DFT results

## Ga (gallium) (Fmmm)
RPBE results
DOS within ~0.4 eV of E_F: 0.341 states/eV per atom

## Nb2CAl MAX phase (P6_3/mmc)
LDA results
DOS within ~0.2 eV of E_F: 0.405 states/eV per atom

## anatase titanium dioxide (I4_1/amd), (100)-plane biaxial strain: +3%, cell clamped out of plane
PBEsol results
remark: doubtful
m_h* (harmonic average over directions): 1.470 m_0
observed: unstrained TiO2 (anatase, I41/amd): hole mass = 0.8 m_e

## stishovite (silica)
SevenNet-0+D3(BJ) (machine-learned potential) results
cell volume per atom: 8 A^3/atom
observed: volume = 7.77 Å³/atom (diffraction)

## Pd3Ir3GeSi2 (P-6)
PBEsol results
cell volume per atom: 14 A^3/atom

## HfZrPdPtSi2 (Pmc2_1), under biaxial strain of +1.6% in the (010) plane
PBEsol results
total energy per atom referenced to zero strain: 8.498 meV per atom
avg. in-plane stress (+ = tension): 5.228 GPa

## B2 YZn, under biaxial strain of -1% in the (111) plane
PBEsol results
cell volume per atom: 21 A^3/atom
observed: unstrained YZn (Pm-3m): volume = 22.90 Å³/atom (diffraction)

## L12 FeNi3 (Pm-3m)
PBE results
cell volume per atom: 11 A^3/atom
observed: volume = 11.14 Å³/atom (diffraction)

## CdZnSe2 (P3m1)
PBEsol results
crystal density: 5.511 g cm⁻³
mean nearest-neighbour distance: 2.509 Å
lattice parameter a: 4.133 Å
unit-cell edge length c: 13.68 Å
avg. NN distance at the Se site (4 neighbors): 2.545 Å

## CoCuAl (P3m1)
PET-OMat-S (machine-learned potential) results
remark: without LO-TO splitting
top zone-centre optical mode: 317 cm^-1

## Mg2AsBr (R-3m), at 10 GPa
PBEsol results
lattice parameter a: 4.679 Å
unit-cell edge length c: 11.37 Å
crystal density: 4.700 g cm⁻³
mean nearest-neighbour distance: 2.842 Å
avg. NN distance at the Br site (2 neighbors): 2.844 Å

## rhombohedral LaFeO3 (R-3c), no spin
WC results
DOS within ~0.2 eV of E_F: 1.207 states/eV per atom

## CeB6 (cerium hexaboride) (Pm-3m), uniaxial [111] strain of +1%
PBE results
remark: doubtful
DOS within ~0.2 eV of E_F: 0.758 states/eV per atom
spin polarization near the Fermi level: 68.74 %

## Hg2STe (P3m1), +1% uniaxial strain along [0001]
Stillinger-Weber (force field) results
total energy per atom referenced to zero strain: 0.496 meV per atom
σ (uniaxial, tension positive): 0.548 GPa

## TiSi4C5 (R3m), under an applied pressure of 6 GPa
LDA results
relative change in volume ΔV/V_0: -2.584 %

## MgCdZn2O4 (Pm)
PBE results
d_min(Mg–first shell): 1.964 Å
d_max from Mg to its first coordination shell: 2.036 Å

## Cd8Se3Te5 (Pm), uniaxial [010] strain of -3.6%
MACE-MPA-0+D3(BJ) (machine-learned potential) results
total energy per atom referenced to zero strain: 4.706 meV per atom
σ (uniaxial, tension positive): -1.285 GPa

## bcc antimony
rSCAN results
cell volume per atom: 27 A^3/atom
observed: Sb (R-3m): volume = 29.99 Å³/atom (78 K, diffraction)

## Janus SnSSe (P3m1), +1% biaxial strain in the (0001) plane
PBE+D3(BJ) results
total energy per atom referenced to zero strain: 1.878 meV per atom
avg. in-plane stress (+ = tension): 1.234 GPa

## Cu2Al2SSe3 (C2)
LDA results
crystal density: 4.681 g cm⁻³
mean nearest-neighbour distance: 2.297 Å
lattice parameter a: 12.08 Å
cell length b: 5.429 Å
unit-cell edge length c: 5.438 Å
conventional unit-cell parameter β: 116.4 °

## In2GaN2As (Imm2)
PBEsol results
incompressibility: 107 GPa

## A15 Ti3Sb
r2SCAN results
remark: doubtful: it includes the strain energy of another functional's geometry
E_f: -0.4 eV per atom

## In2O3 (indium oxide) (P-3m1)
PBEsol results
Hill-averaged shear modulus G_H: 28.27 GPa
Hill-averaged Young's modulus: 79.59 GPa
elastic constant C11: 262.4 GPa
elastic constant C12: 165.5 GPa
elastic constant C13: 116.3 GPa
observed: In2O3 (phase not stated): Young's modulus = 160.03 GPa (film, 298 K, crystallised by plasma bombardment at -800 V bias, on glass, 30 nm indentation depth, nanoindentation)

## GaBNP (P3m1)
r2SCAN results
theoretical smallest direct gap: 0.748 eV